DFT results

Q: What does r²SCAN-L give for CoF2 (cobalt(II) fluoride) (#136) (remark: in its own antiferromagnetic order)?
A: The magnetic moment per atom is 0.00 Bohr magnetons per atom.

Task: estimate the HLE17 result for Sn2P2Se6 (P21/c) (on the r2SCAN+rVV10 structure).
Answer: computed lowest direct bandgap 1.84 eV
When it is measured, the band gap is 1.73 eV (single crystal).

Task: estimate the PBE0 result for Ba3InS4Cl (#140).
Answer: lattice parameter along the a axis 8.401 Å and c lattice constant 14.454 Å
In the lab, it shows a = 8.361, c = 14.381 Å (296 K, diffraction).

Task: estimate the r²SCAN+D4 result for Na2W2O7 (Cmce).
Answer: static k value 8.6
In the lab, it shows a static permittivity of 8.1 (ceramic, microwave frequency).

Q: What does vdW-DF-cx give for rock-salt strontium oxide (remark: without LO-TO splitting)?
A: The highest-frequency Γ mode without LO–TO splitting is 213 1/cm.
Experiment gives SrO (Fm-3m) a highest zone-centre phonon of 224.2 cm⁻¹ (TO mode).

Q: What does r²SCAN+D4 give for lacunar spinel GaV4Se8 (F-43m)?
A: The spin moment at the V site is 1.27 Bohr magnetons.

Q: What does BLYP give for LiGaO2 (lithium gallate) (#33)?
A: The G_iso is 48.9 GPa, the isotropic Young's modulus is 122 GPa, the isotropic transverse contraction ratio is 0.250, the elastic stiffness coefficient c11 is 164 GPa, the elastic stiffness coefficient c12 is 58.2 GPa and the elastic stiffness coefficient c13 is 42.6 GPa.

Q: What does G0W0@r²SCAN give for inverse spinel magnesium indium sulfide (#74) (on the r2SCAN structure)?
A: The computed electronic band gap is 2.34 eV.

Task: estimate the HSEsol result for Cs2CdSn3Se8 (#19).
Answer: lattice parameter along the a axis 7.962 Å, b 12.874 Å and c lattice constant 18.471 Å
When it is measured, a = 7.934, b = 12.734, c = 18.539 Å (293 K, diffraction, on the paper's own axes).

Q: What does r²SCAN0 give for ZrCl3 (P63/mcm)?
A: The formation energy is -2.12 eV atom⁻¹.
Measurements on ZrCl3 (phase not stated) find a formation enthalpy of -719.6 kJ/mol, or -1.865 eV/atom.

Task: estimate the BLYP result for rock-salt magnesium sulfide (remark: without LO-TO splitting).
Answer: highest-frequency Γ mode without LO–TO splitting 190 1/cm
When it is measured, the highest zone-centre phonon is 240 cm⁻¹ (infrared spectroscopy).

Q: What does OFR2 give for NbSe3 (niobium triselenide) (#11)?
A: The G_iso is 22.4 GPa, the isotropic Young's modulus is 56.1 GPa, the isotropic transverse contraction ratio is 0.252, the elastic stiffness coefficient c11 is 40.1 GPa, the elastic stiffness coefficient c12 is 13.9 GPa and the elastic stiffness coefficient c13 is 21.9 GPa.
In the lab, it shows a Young's modulus of 250 GPa (298 K, along chain axis, vibrating reed).

Q: What does G0W0@PBE give for rhombohedral perovskite cesium germanium bromide (on the r2SCAN+rVV10 structure)?
A: The computed electronic band gap is 2.00 eV.

Task: estimate the B3LYP result for KBO2 (potassium metaborate) (#167).
Answer: computed lowest direct bandgap 6.01 eV

Task: estimate the HSE06+D3 result for YAB (YAB).
Answer: G_iso 92.7 GPa, isotropic Young's modulus 243 GPa, isotropic transverse contraction ratio 0.310, elastic stiffness coefficient c11 432 GPa, elastic stiffness coefficient c12 223 GPa and elastic stiffness coefficient c13 104 GPa
Experimentally, it has a C11 of 404.7 GPa (295 K, ultrasonic pulse-echo), a C12 of 211.4 GPa (295 K, ultrasonic pulse-echo) and a C13 of 97.5 GPa (295 K, ultrasonic pulse-echo).

Task: estimate the hybrid DFT (HSE06) result for ZrCl4 (zirconium tetrachloride) (#13).
Answer: atomic volume 35.1 Å³ per atom
In the lab, ZrCl4 (P2/c) shows a volume of 27.82 Å³/atom (diffraction).

Task: estimate the DFT-PBE result for rock-salt calcium sulfide.
Answer: lattice parameter along the a axis 5.712 Å
In the lab, it shows a = 5.689 Å (rock salt, 298 K, X-ray diffraction).

Task: estimate the optB88-vdW result for Pd (Fm-3m).
Answer: bulk modulus B_0 169 GPa
Experimentally, it has a bulk modulus of 180.8 GPa (300 K).

Task: estimate the DFT (r2SCAN) result for EuCdGeSe4 (#40).
Answer: lattice parameter along the a axis 10.746 Å, b 10.637 Å and c lattice constant 6.718 Å
In the lab, it shows a = 10.752, b = 10.627, c = 6.674 Å (293 K, X-ray diffraction, on the paper's own axes).

Q: What does DFT-PBEsol give for grossular garnet Ca3Al2Si3O12?
A: The formation energy is -3.13 eV atom⁻¹.
In the lab, it shows a formation enthalpy of -6624.9 kJ/mol (grossularite, 298.15 K).

Q: What does r²SCAN+D4 give for demicheleite-(Br) (BiSBr) (Pnma)?
A: The atomic volume is 27.8 Å³ per atom.
Experiment gives it a volume of 26.00 Å³/atom (diffraction).

Task: estimate the DFT (r2SCAN) result for Cs2CuCl4 (Pnma).
Answer: G_iso 4.55 GPa, isotropic Young's modulus 12.3 GPa, isotropic transverse contraction ratio 0.352, elastic stiffness coefficient c11 23.8 GPa, elastic stiffness coefficient c12 6.8 GPa and elastic stiffness coefficient c13 11.1 GPa

Q: What does revPBE+D3 give for L21 Co2MnSn?
A: The spin moment at the Co site is 1.00 Bohr magnetons and the spin moment at the Mn site is 3.11 Bohr magnetons.
In experiments on Co2MnSn (Fm-3m), the ordered moment is 0.75 μB (L2_1, for Co) and the ordered moment is 3.6 μB (L2_1, for Mn).

Task: estimate the DFT-PBE result for LuNi2B2C (lutetium nickel borocarbide) (#139).
Answer: lattice parameter along the a axis 3.470 Å and c lattice constant 10.558 Å
Measurements on LuNi2B2C (I4/mmm) find a = 3.463 Å (298 K).

Task: estimate the AM05 result for orthorhombic bismuth tantalate.
Answer: lattice parameter along the a axis 5.671 Å, b 11.795 Å and c lattice constant 4.987 Å
Experimentally, it has a = 5.638, b = 11.773, c = 4.961 Å (diffraction, on the paper's own axes).

Task: estimate the vdW-DF2 result for rock-salt sodium hydride.
Answer: formation energy -0.36 eV atom⁻¹
Measurements on NaH (Fm-3m) find a formation enthalpy of -56 kJ/mol, or -0.29 eV/atom (298 K, calorimetry).

Q: What does r²SCAN+U+rVV10 with independent particles and r²SCAN+U+rVV10's gap, where absorption reaches 1 per μm give for Sr2CuO2Br2 (I4/mmm) (on the r2SCAN+U+rVV10 structure) (remark: by direct transitions alone, 0.69 eV above the indirect gap)?
A: The computed optical band gap is 1.87 eV.

Q: What does vdW-DF-cx give for α-beryllium sulfate?
A: The atomic volume is 11.6 Å³ per atom.
Experiment gives it a volume of 11.59 Å³/atom (diffraction).

Q: What does DFT-PBEsol give for green phase Er211?
A: The ion-clamped dielectric constant is 7.08.

Task: estimate the PBE+U result for Bi2MnTe4 (manganese bismuth telluride) (#166) (remark: without LO-TO splitting).
Answer: highest-frequency Γ mode without LO–TO splitting 148 1/cm

Q: What does DFT-PBEsol give for Cr2O3 (chromia) (#167)?
A: The elastic stiffness coefficient c33 is 352 GPa, the elastic stiffness coefficient c44 is 153 GPa and the elastic stiffness coefficient c66 is 83.1 GPa.
Experiment gives it a C33 of 362 GPa (single crystal) and a C44 of 159 GPa (eskolaite, 298 K).

Task: estimate the vdW-DF-cx result for Sn4As3 (#166).
Answer: atomic volume 24.9 Å³ per atom
In the lab, it shows a volume of 24.76 Å³/atom (diffraction).